[LDA] orthorhombic Ni1 Rh1 Sr1 [Imma]: computed bandgap energy = 0.00 eV
[HISS+SOC] orthorhombic In2 Te1 [Cmcm], under biaxial strain of -2% in the (100) plane: computed bandgap energy = 0.00 eV
[MS0] Na2PdH6 [Fm-3m], +3% uniaxial strain along [001], other dimensions held: computed bandgap energy = 3.54 eV
[HSE06] Ga2GeTe [I-42d], at 4 GPa: computed bandgap energy = 1.36 eV
[HSEsol] rhombohedral C1 Si9 [R3m]: computed bandgap energy = 0.00 eV
[r2SCAN] cubic Al1 Ga3 [Pm-3m]: computed bandgap energy = 0.00 eV
[PBEsol] orthorhombic Ir1 Ru5 W2 [Amm2]: computed bandgap energy = 0.00 eV
[vdW-DF2] orthorhombic Co1 W1 [Pmma]: computed bandgap energy = 0.00 eV
[HSE06] tetragonal Al3 P1 Sb2 [I-4m2], under biaxial strain of -4.5% in the (001) plane: computed bandgap energy = 1.17 eV
[LAK] monoclinic Ge1 Sb1 Te3 [P2₁/m], at a pressure of 1 GPa: computed bandgap energy = 0.00 eV
[r2SCAN] orthorhombic Ba1 Mg2 O3 [Immm], under biaxial strain of +0.8% in the (100) plane: computed bandgap energy = 3.73 eV
[HSE06] tetragonal silicon(IV) oxide [I-4]: computed bandgap energy = 7.47 eV [experiment: SiO2 (quartz, P3121): band gap 9.0 eV (approximate)]
[PBEsol+DMFT] trigonal Al2 Rh2 Sn1 [P-3m1]: computed bandgap energy = 0.00 eV
[r2SCAN] tetragonal titanium orthosilicate [I4₁/a]: computed bandgap energy = 2.90 eV
[OFR2] monoclinic Cs2 F4 O2 Os1 [C2/m], +2.4% strain along the [001] axis, no transverse cell relaxation: computed bandgap energy = 1.28 eV
[HSE06] cubic caesium hexafluoroplatinate(IV) [Fm-3m]: computed bandgap energy = 5.04 eV
[PBEsol+D3] trigonal Al1 As2 Ga3 P2 [P3m1], +2.4% strain along the [1-100] axis, no transverse cell relaxation: computed bandgap energy = 0.81 eV
[DD-r²SCANH] gamma-gallium monoselenide: computed bandgap energy = 2.23 eV [experiment: band gap 2.0 eV]
[HSE06] cubic Mo1 Nb2 Ti1 [Fm-3m]: computed bandgap energy = 0.00 eV
[HSE06] LiNa2BiBr6 [R3]: computed bandgap energy = 4.31 eV
[r²SCAN+D3(BJ)] monoclinic In2 N5 Sc2 Y1 [C2/m]: computed bandgap energy = 1.80 eV
[HSE06] SrSiO3 [Pm-3m], -1.6% uniaxial strain along [110]: computed bandgap energy = 4.74 eV
[PBEsol] cubic La3 Mg1 N1 [Pm-3m], lattice parameters set to MgY₃N values: computed bandgap energy = 0.00 eV
[HSE12s] Pd2InHf [Cmmm]: computed bandgap energy = 0.00 eV [experiment: Pd2InHf (Heusler, Fm-3m): band gap 0 eV (a metal, no gap)]
[TPSSh] tetragonal Al1 In1 N4 Sc2 [P4mm], under biaxial strain of +1.5% in the (001) plane: computed bandgap energy = 1.05 eV
[B3LYP] CsPbBr2Cl [Cmc21]: computed bandgap energy = 4.26 eV [experiment: CsPbBr2Cl (alloy, Pnma): band gap 2.59 eV]
[HSEsol] monoclinic Ge1 Pb1 Si2 Sn4 [Cm], under biaxial strain of -1.5% in the (001) plane: computed bandgap energy = 0.00 eV
[DD-r²SCANH] cubic Cl6 Cs2 Li1 Sb1 [Fm-3m], lattice parameters set to Cs₂LiYCl₆ values: computed bandgap energy = 4.93 eV
[WC] wurtzite CdS [P63mc], +1% uniaxial strain along [0001]: computed bandgap energy = 0.97 eV [experiment: unstrained CdS (hexagonal, P63mc): band gap 2.42 eV]
[HSE06] zinc-blende ZnS [F-43m]: computed bandgap energy = 3.39 eV [experiment: band gap 3.6 eV (sphalerite, at Γ)]
[HSE06] orthorhombic Al1 Ba2 Ga1 In2 Zn4 [Amm2]: computed bandgap energy = 0.00 eV
[HISS+SOC] orthorhombic As1 Au1 Cs2 [Cmcm], at a pressure of 8 GPa: computed bandgap energy = 1.07 eV